Calculated properties

Q: What does PBEsol give for MgNbCoB6 [Pmma]?
A: The shear modulus is 169 GPa and the Young's modulus is 409 GPa.

Q: What does r2SCAN+rVV10 give for Rb2SnTe4 [Pnma]?
A: The shear modulus is 10 GPa and the Young's modulus is 26 GPa.

Task: estimate the r2SCAN+rVV10 result for NaTmZnS3 [R3m, No. 160].
Answer: shear modulus 33 GPa and Young's modulus 84 GPa

Task: estimate the r²SCAN result for ScGeTe [P4/nmm, No. 129].
Answer: shear modulus 42 GPa and Young's modulus 103 GPa

Task: estimate the PBEsol result for Li15Al2N2 [P3m1, No. 156].
Answer: shear modulus 11 GPa and Young's modulus 29 GPa

Q: What does r2SCAN+U give for MgMnGe2O6 [R3, No. 146]?
A: The shear modulus is 88 GPa and the Young's modulus is 229 GPa.

Q: What does r²SCAN give for CdV2O6 [C2/m]?
A: The shear modulus is 29 GPa and the Young's modulus is 70 GPa.

Q: What does r2SCAN+rVV10 give for Sr2MgBi2 [Cmc21]?
A: The shear modulus is 19 GPa and the Young's modulus is 47 GPa.

Task: estimate the r²SCAN result for MoN [P-6m2].
Answer: shear modulus 209 GPa and Young's modulus 528 GPa
Measurements on MoN (P63mc) find a shear modulus of 190 GPa (ultrasonic sound velocities).

Task: estimate the r2SCAN+rVV10 result for MgSi2P2Cl2 [R3m, No. 160].
Answer: shear modulus 22 GPa and Young's modulus 54 GPa

Q: What does PBEsol give for ZnSc8Hf6N15 [C2/m, No. 12]?
A: The shear modulus is 170 GPa and the Young's modulus is 412 GPa.

Task: estimate the r2SCAN+U result for Rh2WO6 [P321, No. 150].
Answer: shear modulus 98 GPa and Young's modulus 258 GPa

Q: What does r²SCAN give for Li2Ni19Si6O32 [C2/m, No. 12]?
A: The shear modulus is 103 GPa and the Young's modulus is 264 GPa.

Q: What does r²SCAN give for Pd7Zn8 [Immm, No. 71]?
A: The shear modulus is 55 GPa and the Young's modulus is 147 GPa.

Q: What does r²SCAN give for La4BiTe3 [Pm-3m, No. 221]?
A: The shear modulus is 28 GPa and the Young's modulus is 72 GPa.

Task: estimate the r2SCAN+U result for Cu2ScO4 [C2/c, No. 15].
Answer: shear modulus 79 GPa and Young's modulus 207 GPa

Q: What does r²SCAN give for NaSr2Ge2 [P4/mbm, No. 127]?
A: The shear modulus is 21 GPa and the Young's modulus is 51 GPa.

Q: What does PBEsol give for Cd2AsI [I-42d, No. 122]?
A: The shear modulus is 10 GPa and the Young's modulus is 28 GPa.

Task: estimate the r2SCAN+U result for AlMoO3 [P63/mmc, No. 194].
Answer: shear modulus 88 GPa and Young's modulus 232 GPa

Q: What does r2SCAN+rVV10 give for MgAlSbTe [Pmn21, No. 31]?
A: The shear modulus is 20 GPa and the Young's modulus is 53 GPa.

Task: estimate the r²SCAN result for Sc2Si4O11 [C2/c, No. 15].
Answer: shear modulus 66 GPa and Young's modulus 163 GPa

Task: estimate the r2SCAN+U result for spinel MgCo2O4.
Answer: shear modulus 86 GPa and Young's modulus 228 GPa

Task: estimate the r²SCAN result for LiAgIn2Te4 [I-4, No. 82].
Answer: shear modulus 13 GPa and Young's modulus 34 GPa

Q: What does r²SCAN give for La2Ag2NiO4 [P4/mmm, No. 123]?
A: The shear modulus is 27 GPa and the Young's modulus is 73 GPa.

Task: estimate the r2SCAN+U result for γ′-V2O5.
Answer: shear modulus 21 GPa and Young's modulus 52 GPa

Q: What does r²SCAN give for ZnHfO3 [R-3c, No. 167]?
A: The shear modulus is 90 GPa and the Young's modulus is 234 GPa.

Q: What does r²SCAN give for GdFeNi4 [P6/mmm]?
A: The shear modulus is 69 GPa and the Young's modulus is 179 GPa.

Task: estimate the r2SCAN+rVV10 result for Sn2Sb [I41/amd, No. 141].
Answer: shear modulus 28 GPa and Young's modulus 72 GPa

Task: estimate the r²SCAN result for MgCu2-type BaPd2.
Answer: shear modulus 26 GPa and Young's modulus 71 GPa

Task: estimate the r²SCAN result for Mn5Si3-type Zr5Si3 [P63/mcm].
Answer: shear modulus 89 GPa and Young's modulus 218 GPa
As measured, it has a Young's modulus of 220 GPa.

Q: What does r²SCAN give for SrCaCo2N2 [P4/mmm, No. 123]?
A: The shear modulus is 55 GPa and the Young's modulus is 137 GPa.

Task: estimate the PBEsol result for Nb6InSn [Pm-3, No. 200].
Answer: shear modulus 22 GPa and Young's modulus 64 GPa